DFT results

Compound; Space group; System; Theory; Remark; Result; experiment
Ruddlesden-Popper Sr2SnO4; I4/mmm; +2.4% biaxial strain in the (100) plane; HSE06@PBE; -; calculated Eg 4.19 eV; unstrained Sr2SnO4 (Cmce): optical gap 4.6 eV (roughly, at an unstated temperature, by optical absorption)
Zn3InPAs2; P-6m2; -; WC; -; calculated Eg 0.00 eV; -
Ho12Mn2Pb3; I4/mmm; -; PBE; -; mean atomic volume 27.6 Å³/atom; -
Nb2WMoSe8; Pmm2; -; PBEsol; -; calculated Eg 0.00 eV; -
Zn3SSeTe; P3m1; -; PBEsol; -; calculated Eg 0.35 eV; -
Co2As; P4/nmm; -; WC; -; "density of states N(E) averaged over approximately EF ± 0.2 eV 1.272 states/eV per atom; near-EF spin polarization -56.61 %; largest atomic spin magnetic moment 0.557 Bohr magnetons"; -
FeCu3Co4Mn4Ni4; I4mm; at p = 5 GPa; PBE; -; magnetic moment 1.29 μ_B/atom; -
GeSn2O3; P2_1/m; -; PBEsol; -; mean distance d_avg of the 4 nearest atoms from the Ge site 2.060 Å; -
spinel mercury chromium sulfide; -; [110] axis strained uniaxially by -3%; PBEsol; doubtful: the k-mesh, or the interpolation on it, may be too coarse; magnetic moment 0.85 μ_B/atom; unstrained HgCr2S4 (Fd-3m): saturation moment per atom 0.8571 μB (2 K, SQUID magnetometry)
ordered Mg0.5Cd0.5Se; R3m; -; PBE; -; calculated min. direct gap 1.270 eV; -
CSi7; Pm; -; PBEsol; -; mean atomic volume 17.2 Å³/atom; -
Be3HgO4; I-42m; -; revPBE; -; me* 0.30 m₀; -
Tl5AgSe3; P-62m; -; PET-OMat-S (machine-learned potential); -; ΔHf -0.24 eV/atom; -
Fe2NiCu; Cm; -; LDA; -; magnetic moment 1.25 μ_B/atom; -
GaAlS3; Cc; +1.5% biaxial strain in the (001) plane, other dimensions held; PBEsol; -; "harmonic average of the effective mass of holes over crystal directions 1.339 m₀; energy difference ΔE with respect to the unstrained lattice 1.744 meV per atom; average in-plane stress (tensile positive) 0.978 GPa"; -
Al2Cu; P-3m1; +3% biaxial strain in the (11-20) plane; EAM (force field); doubtful: it relaxed to a cell whose proportions differ from the given one's by over 8%; "energy difference ΔE with respect to the unstrained lattice 12.69 meV per atom; average in-plane stress (tensile positive) 4.097 GPa"; -
In4P3As; R3m; -; GFN1-xTB (tight binding); -; mean atomic volume 26.9 Å³/atom; -
Hf3Ge3N8; R3; -; HSE06@PBE; -; calculated min. direct gap 2.371 eV; -
Co3PdSi8; Pmmm; -; GFN1-xTB (tight binding); -; "Hill-averaged shear modulus GH 30.39 GPa; aggregate Young's modulus Y (VRH) 85.23 GPa"; -
Mn5CdSe; P4/mmm; +1.6% biaxial strain in the (001) plane, other dimensions held; PET-OMat-S (machine-learned potential); -; "energy difference ΔE with respect to the unstrained lattice 3.354 meV per atom; average in-plane stress (tensile positive) 1.948 GPa"; -
ordered Si0.5Ge0.5; R-3m; +2% biaxial strain in (0001), no Poisson relaxation; GFN1-xTB (tight binding); -; calculated Eg 0.00 eV; Si0.5Ge0.5 (alloy, amorphous): optical gap 1.45 eV (film, hydrogenated a-Si,Ge:H, about 50 at.% Ge, glow discharge, Tauc plot)
ordered InP0.5As0.5; P-4m2; -; HSE06; -; calculated Eg 0.43 eV; -
GeSnS4; -; sheet; optB88-vdW; -; electron affinity 5.80 eV; -
PbCl2-type barium fluoride; -; -; PBE; -; static k value 13.7; BaF2 (fluorite, Fm-3m): static permittivity 7.33